First-principles data

Compound, Symmetry, Case, Functional, Remark, Result, measured
CuNi₂Si, Fm-3m, -, SevenNet-0 (machine-learned potential), -, volume 11.1 Å3/atom, -
δ′-NNb, -, at p = 8 GPa, r²SCAN, -, "mean density of states in a window of roughly ±0.2 eV centred on EF 0.169 states/eV per atom; mean Fermi velocity ⟨vF⟩ 4.750 10⁵ m/s; intraband plasma frequency ωp (isotropic average) 3.198 eV; ħω_p,ab 3.002 eV; c-axis Drude plasma frequency 3.558 eV; directionally averaged resistivity–mean free path product 24.33 10⁻¹⁶ Ω m²", "NNb (Fm-3m): plasma energy 8.89 eV (film, Drude-Lorentz fit to a published dielectric function), plasma energy 10.6 eV (film, ellipsometry)"
B1 BrNa, -, at p = 6 GPa, GGA-PBE, -, volume 22.7 Å3/atom, BrNa (Fm-3m) at ambient pressure: volume 26.64 Å³/atom (diffraction)
gamma-MoC, P-6m2, at 10 GPa, GGA-PBE, -, volume 10.1 Å3/atom, -
GaP, F-43m, keeping the GaAs lattice, GGA-PBEsol, -, calculated VBM–CBM gap 0.84 eV, unstrained GaP (F-43m): band gap 2.24 eV (300 K)
C₂VW, P-3m1, -, GGA-PBEsol, -, mean density of states in a window of roughly ±0.2 eV centred on EF 0.630 states/eV per atom; mean Fermi velocity ⟨vF⟩ 3.420 10⁵ m/s; Hill shear modulus 222.2 GPa; polycrystalline Young's modulus (Hill) 549.1 GPa; C11 567.5 GPa; C12 150.3 GPa, -
hexagonal close-packed La, -, at p = 8 GPa, GGA-PBE, -, calculated VBM–CBM gap 0.00 eV, "La (phase not stated) at ambient pressure: band gap 0 eV (a metal, no gap)"
CS₃Zn, R-3c, -, GGA-PBEsol, -, ΔEf 0.00 eV atom⁻¹, -
Ba₃PbSe₄, Pm-3m, -, GGA-PBE, -, bulk modulus 38 GPa, -
InN₂Sc, R-3m, -, optB86b-vdW, without LO-TO splitting, highest phonon wavenumber at q = 0 (without LO–TO splitting) 577 cm^-1, -
half-Heusler LuPdSb, F-43m, -, LAK, -, volume 23.8 Å3/atom, -
N₂NbTa, P-6m2, (1+1) SL, r²SCAN, -, ΔEf -1.34 eV atom⁻¹, -
AgAl₂CuS₄, I-4, -, DFT-LDA, -, ΔEf -0.88 eV atom⁻¹, -
SrHg, Pm-3m, -, GGA-PBEsol, -, volume 30.2 Å3/atom, volume 30.16 Å³/atom (diffraction)
alpha-Hf, -, -, GGA-PBEsol, -, Debye temperature ΘD from the average sound velocity 240.8 K, Debye temperature 252 K (hex)
K4IF3, Pm-3m, -, GGA-PBEsol, -, average ε∞ 2.197; polarization-averaged long-wavelength refractive index 1.482; Δn (ne − no) 0.000, -
Hf2Au, I4/mmm, -, GGA-PBEsol, -, mean density of states in a window of roughly ±0.2 eV centred on EF 0.368 states/eV per atom; mean Fermi velocity ⟨vF⟩ 4.957 10⁵ m/s; Hill shear modulus 61.64 GPa; polycrystalline Young's modulus (Hill) 162.3 GPa; C11 228.1 GPa; C12 92.20 GPa, -
La₄P₃Te, Pm-3m, -, DFT-LDA, -, volume 27.7 Å3/atom, -
rock-salt SrS, Fm-3m, -, DFT-LDA, -, bulk modulus 59 GPa, bulk modulus 58 GPa (powder)
L12 Al₃Sc, -, at p = 10 GPa, GGA-PBEsol, without LO-TO splitting, highest phonon wavenumber at q = 0 (without LO–TO splitting) 388 cm^-1, -
GeIr₂Si, Fm-3m, -, GGA-PBEsol, -, volume 13.8 Å3/atom, -
Rh₂Sr, Fd-3m, -, GGA-PBE, -, mean density of states in a window of roughly ±0.2 eV centred on EF 1.145 states/eV per atom, -
AgAl₃, I4/mmm, -, PET-OMat-S (machine-learned potential), -, volume 17.0 Å3/atom, -
ω-Ti, -, -, GGA-PBEsol, -, Debye temperature ΘD from the average sound velocity 473.3 K, Ti (P63/mmc): Debye temperature 430 K (approximate)